Simulation summary

Calculations on bismuth sulfochloride (P3m1) with SevenNet-0+D3(BJ) (machine-learned potential) yield a mean atomic volume of 28 A^3/atom. Experimentally, BiSCl (Pnma) has a volume of 25.33 Å³/atom (diffraction).
Calculations on NiSc3 (Immm) with optB88-vdW yield a mean atomic volume of 19 A^3/atom.
With r²SCAN, we obtain for Al3NPAs (P3m1) (ε_biax = +0.5% in the (11-20) plane) a mean atomic volume of 18 A^3/atom.
Calculations on Hg4Cd2SeS5 (Cm) with r²SCAN+D4 yield a mean atomic volume of 26 A^3/atom.